Simulation summary

Experimentally, LaOI (P4/nmm) has an optical gap of 4.82 eV (powder, diffuse reflectance edge). We ran HSE on lanthanum oxyiodide (space group P4/nmm) and found that its calculated E_g (direct) is 4.56 eV.
We ran r2SCAN+rVV10 on TaSF3 (space group Immm) and found that its ρ is 5.31 g cm⁻³, its formation energy with respect to competing phases is 211 meV per atom and its atomisation energy per atom is 5.42 eV atom⁻¹.
When Co1 H6 Na3 (space group R-3) is calculated with a symmetry test for piezoelectricity, the (e31,f²/ε)_max is 0.0 GPa, the hydrostatic charge constant (d_h) is 0.0 pC/N, the max. piezoelectric shear coefficient d_shear is 0.0 pC/N and the maximum thickness-shear electromechanical coupling coefficient k² is 0.0 %.
We ran r2SCAN+rVV10, from the optical spectrum on Ga1 Li2 Zn1 (space group F-43m) and found that its intraband plasma frequency is 7.43 eV.
We ran r2SCAN+rVV10, from the optical spectrum on Mg3In5Al4C4 (space group P-3m1) (wavelength: 633, thickness: 10) and found that its intraband plasma frequency is 4.53 eV.
When Cu1 Rh1 Zr4 (space group I422) is calculated with linear response in PBEsol, the λ_ep is 0.91.
We ran r²SCAN on Ca1 Mg2 Sb2 (space group P-3m1) (temperature: 300, grain: 50) and found that its κ_L along the highest-κ direction at 300 K (r2SCAN, BTE) is 5.56 W/m-K, its isotope-pure κ_ph at T = 300 K, averaged over directions (BTE, r2SCAN) is 5.37 W/m-K, its τ_4ph⁻¹/τ_tot⁻¹ for heat-carrying modes (r2SCAN-BTE, T = 300 K) is 7 %, its phonon MFP at 50% of cumulative κ_L at 300 K from the Boltzmann transport equation with r2SCAN is 43.9 nm and its fraction of bulk lattice thermal conductivity retained at a grain size of 50 nm at 300 K (r2SCAN) is 51 %.
When NaRaF3 (space group R-3c) is calculated with r2SCAN+rVV10, the static ε_r is 15.9.
We ran r²SCAN on As1 Ca3 Li1 O6 (space group R-3c) and found that its atomic volume is 11.4 Å³/atom.
Experiment gives SbTeI (phase not stated) an optical gap of 1.28 eV (in the basal plane, light polarised E perpendicular to c). When antimony telluroiodide (space group P3m1) (start: r²SCAN) is calculated with GW (G₀W₀@r2SCAN), the calculated band gap E_g is 1.34 eV.
When F5 Hg3 Rh1 Se2 (space group C2/m) is calculated with r2SCAN+D4, the formation energy from the elements is -1.25 eV atom⁻¹.
When Bi1 Ca1 (space group P63/mmc) is calculated with GGA-PBEsol, the intrinsic (phonon-limited) resistivity along the easy transport direction at 300 K is 8.03 uOhm cm, the ratio of the largest to the smallest principal resistivity is 14.10, the phonon-limited electrical resistivity at 77 K from the Ziman formula is 4.31 uOhm cm, the phonon-limited (1/ρ)(dρ/dT) at T = 300 K is 0.35 % per K, the Drude scattering time τ at 300 K is 10.6 fs and the plasma frequency (PBEsol) is 4.68 eV.